Simulation summary

* SrTiPt₂Ga₂ (space group #44): PBEsol heat of formation -0.65 eV/atom
* In₂GeHfO₇ (space group #8): WC conduction-band effective mass 0.35 m_e
* anatase HfO2 (space group I41/amd), +1% biaxial strain in the (001) plane: MACE-MPA-0+D3(BJ) (machine-learned potential) lowest Γ-point phonon frequency excluding acoustic modes (imaginary reported as negative) 97.74 cm^-1
* HfVRe (space group #74), +1% [100] uniaxial strain: PBEsol mean atomic volume 16.3 Å^3/atom
* Cd₂LiGe (space group #216), in the unit cell of Mg₂LiGe: RPBE density of states N(E) averaged over approximately E_F ± 0.2 eV 0.385 states/eV per atom, mean Fermi speed 9.412 10⁵ m/s
* corundum-type In₂S₃: HSE06 calculated direct gap E_g,dir 1.408 eV; vs experiment: In2S3 (β, tetragonal, spinel type, I41/amd): smallest direct gap 2.03 eV
* Pt₄Bi₇Sb (space group #146): PBEsol calculated band gap E_g 0.00 eV
* KCaZrTaO6 (space group F-43m): AM05 (remark: without LO-TO splitting) highest-frequency Γ mode without LO–TO splitting 905 cm^-1
* PbGeSeTe (space group #160): MACE-MPA-0 (machine-learned potential) lowest Γ-point phonon frequency excluding acoustic modes (imaginary reported as negative) 54.51 cm^-1
* CsCl-type IrAl: vdW-DF-cx (remark: doubtful) density of states N(E) averaged over approximately E_F ± 0.2 eV 0.278 states/eV per atom, mean Fermi speed 4.480 10⁵ m/s
* Ti₄ZnGeC₂ (space group #187): PBE calculated band gap E_g 0.00 eV
* Ni₁₁Ge₂Te₄ (space group #99): rVV10 density of states N(E) averaged over approximately E_F ± 0.4 eV 0.730 states/eV per atom
* zinc-blende CuCl (space group F-43m): PBE mean atomic volume 20.1 Å^3/atom; vs experiment: volume 19.90 Å³/atom (diffraction)
* LaTaN₂O (space group #69): PBEsol calculated band gap E_g 0.59 eV; vs experiment: LaTaN2O (perovskite): optical gap 2.0 eV (powder, from absorption onset wavelength, diffuse reflectance)
* cubic LaAlO3 (space group Pm-3m), +1.5% uniaxial strain along [110]: PBEsol calculated band gap E_g 3.26 eV; vs experiment: unstrained LaAlO3 (perovskite, R-3c): band gap 5.6 eV
* Pb₃GeSSe₂Te, nanosheet, uniaxial ε = -0.75% along the shortest lattice translation: PBE (remark: doubtful) ionization potential (IP) 4.60 eV